{"compound": "LuSbO4", "space_group": "I41/a, no. 88", "method": "optB86b-vdW", "remark": "doubtful", "orientationally averaged effective hole mass (harmonic average) [m_e]": 3.556}
{"compound": "Sn2TiSe4Te2", "space_group": "C2/m, no. 12", "method": "rVV10", "density of states within about 0.2 eV of the Fermi energy [states/eV per atom]": 0.376}
{"compound": "Ca4PI5", "space_group": "C2/m, no. 12", "method": "HSE06", "remark": "doubtful", "effective mass of electrons [m_e]": 0.62}
{"compound": "ordered Mg0.5Hg0.5Se", "space_group": "P-4m2, no. 115", "method": "RS-DDH", "calculated band gap E_g [eV]": 1.37}
{"compound": "Ag3PS4", "space_group": "Pmn21, no. 31", "method": "HSE06", "length of lattice vector a [Å]": 7.753, "length of lattice vector b [Å]": 6.882, "c [Å]": 6.595, "density ρ [g cm⁻³]": 4.557, "average nearest-neighbor distance [Å]": 2.239, "shortest P nearest-neighbour distance [Å]": 2.045, "experiment": "a = 7.638, b = 6.853, c = 6.498 Å (single crystal, 296 K, single-crystal XRD, on the paper's own axes)"}
{"compound": "BaSrHgAs2", "space_group": "Cmc21, no. 36", "method": "PBEsol", "Hill shear modulus [GPa]": 24.55, "Young's modulus (Voigt–Reuss–Hill average) [GPa]": 61.62, "Poisson's ratio from the Hill-averaged bulk and shear moduli": 0.255, "longitudinal acoustic velocity (polycrystalline average) [km s⁻¹]": 3.383, "polycrystalline transverse sound velocity [km s⁻¹]": 1.940}
{"compound": "Ba2MgS2Br2", "space_group": "I4/mmm", "system": "-1% biaxial strain in the (100) plane", "method": "PBEsol", "lowest ω_opt(Γ) (< 0 if imaginary) [cm^-1]": 48.35, "average high-frequency dielectric constant": 4.493, "mean long-wavelength refractive index": 2.120}
{"compound": "TeSeO4", "space_group": "Ima2, no. 46", "method": "r2SCAN+D4", "cell volume per atom [Å³ per atom]": 15.3, "experiment": "TeSeO4 (P1): volume = 15.14 Å³/atom (diffraction)"}
{"compound": "ZrGeO4", "space_group": "C2/m, no. 12", "method": "TM", "remark": "doubtful: it includes the strain energy of another functional's geometry", "formation enthalpy [eV per atom]": -2.54}
{"compound": "Ga2O3", "space_group": "R3m, no. 160", "system": "-1.5% equibiaxial strain in (0001)", "method": "BEEF-vdW", "cell volume per atom [Å³ per atom]": 10.5, "experiment": "unstrained Ga2O3 (C2/m): volume = 10.44 Å³/atom (273 K, diffraction)"}
{"compound": "SrMgAgBi", "space_group": "F-43m, no. 216", "method": "HSE12s", "calculated band gap E_g [eV]": 0.00}
{"compound": "CoC2N2S2", "space_group": "C2/m", "system": "at 1.5 GPa", "method": "HSE06", "calculated band gap E_g [eV]": 2.63, "experiment": "CoC2N2S2 (C2/m) at ambient pressure: band gap = 3.2 eV (powder, diffuse reflectance)"}
{"compound": "SnSiSSe3", "space_group": "P3m1", "system": "on the lattice of SnGeSSe3", "method": "r2SCAN+D3(BJ)", "lowest ω_opt(Γ) (< 0 if imaginary) [cm^-1]": 24.31}
{"compound": "Ra2SrHf2O7", "space_group": "I4/mmm", "method": "HSE06", "remark": "without LO-TO splitting", "maximum zone-center phonon frequency (no LO-TO splitting) [cm^-1]": 746}
{"compound": "Pt2B", "space_group": "P63/mmc", "system": "+2.25% biaxial strain in the (0001) plane, other dimensions held", "method": "PBEsol+SOC", "density of states within about 0.2 eV of the Fermi energy [states/eV per atom]": 0.573}
{"compound": "Mg2Zn2Se3Te", "space_group": "R3m", "method": "PBEsol", "orientationally averaged effective hole mass (harmonic average) [m_e]": 0.288, "Hill shear modulus [GPa]": 19.45, "Young's modulus (Voigt–Reuss–Hill average) [GPa]": 51.83, "elastic stiffness coefficient c11 [GPa]": 83.68, "elastic stiffness coefficient c12 [GPa]": 38.12}
{"compound": "CsAgMgTe2", "space_group": "I-4m2, no. 119", "system": "under uniaxial strain of +1.5% in the [100] direction", "method": "HSE06", "calculated lowest direct band-gap energy E_dir [eV]": 2.430}
{"compound": "Ti2N", "space_group": "R-3m, no. 166", "method": "BLYP", "lowest ω_opt(Γ) (< 0 if imaginary) [cm^-1]": 208.5}
{"compound": "Pb2Ge2S3Se", "space_group": "R-3m", "system": "on the lattice of Pb2Sn2S3Se", "method": "rev-vdW-DF2", "calculated band gap E_g [eV]": 0.41}
{"compound": "Sc2InGaN4", "space_group": "Cmmm", "method": "r2SCAN", "density ρ [g cm⁻³]": 6.092, "average nearest-neighbor distance [Å]": 2.196, "length of lattice vector a [Å]": 6.321, "length of lattice vector b [Å]": 9.071, "c [Å]": 3.142, "⟨d⟩ from the Ga site to its 6 NNs [Å]": 2.177}
{"compound": "BeZnPb2P2As2", "space_group": "P1, no. 1", "method": "HSE06", "calculated band gap E_g [eV]": 0.50}
{"compound": "K2ScH5", "space_group": "P4/mmm, no. 123", "method": "PBEsol", "orientationally averaged effective hole mass (harmonic average) [m_e]": 2.595, "Hill shear modulus [GPa]": 9.02, "Young's modulus (Voigt–Reuss–Hill average) [GPa]": 22.59, "elastic stiffness coefficient c11 [GPa]": 29.35, "elastic stiffness coefficient c12 [GPa]": 2.29}
{"compound": "Y2LuGaO", "space_group": "P4/mmm, no. 123", "system": "under 15 GPa", "method": "HSE06", "calculated band gap E_g [eV]": 0.00}
{"compound": "LuTaN2O", "space_group": "Ima2, no. 46", "method": "r2SCAN", "effective mass of electrons [m_e]": 0.48}
{"compound": "GeSiC", "space_group": "Cm, no. 8", "method": "HSE06", "cell volume per atom [Å³ per atom]": 14.1}
{"compound": "NaTaO2", "space_group": "P63/mmc, no. 194", "method": "r2SCAN+D3(BJ)", "orientationally averaged effective hole mass (harmonic average) [m_e]": 0.662}
{"compound": "PdGaSn", "space_group": "F-43m", "method": "r2SCAN", "density of states within about 0.4 eV of the Fermi energy [states/eV per atom]": 0.344, "ω_max(Γ) of the simulation cell [cm^-1]": 180.6}
{"compound": "Sr2Pd2Mn2Si3Ge", "space_group": "C2, no. 5", "method": "HISS", "density of states within about 0.4 eV of the Fermi energy [states/eV per atom]": 0.309, "near-E_F spin polarization [%]": 13.42, "maximum spin magnetic moment on a single atom [μB]": 4.380}
{"compound": "SrInGaSe4", "space_group": "I222, no. 23", "method": "r2SCAN", "static dielectric constant ε_0": 11.7}
{"compound": "Ni2NbPO7", "space_group": "Cm, no. 8", "method": "PBEsol", "remark": "not the ground state", "polycrystalline transverse sound velocity [km s⁻¹]": 3.094, "Debye temperature Θ_D from the average sound velocity [K]": 457.1}
{"compound": "In2Al3As3P2", "space_group": "R3m, no. 160", "system": "+0.5% equibiaxial strain in (0001)", "method": "AM05", "calculated lowest direct band-gap energy E_dir [eV]": 1.223}
{"compound": "Mo2CrS2Se4", "space_group": "P3m1, no. 156", "system": "under biaxial strain of -3% in the (0001) plane, other dimensions fixed", "method": "r2SCAN+rVV10", "remark": "not the ground state; doubtful", "average nearest-neighbor distance [Å]": 2.431, "shortest Mo nearest-neighbour distance [Å]": 2.494, "longest Mo bond length in the first coordination shell [Å]": 2.495}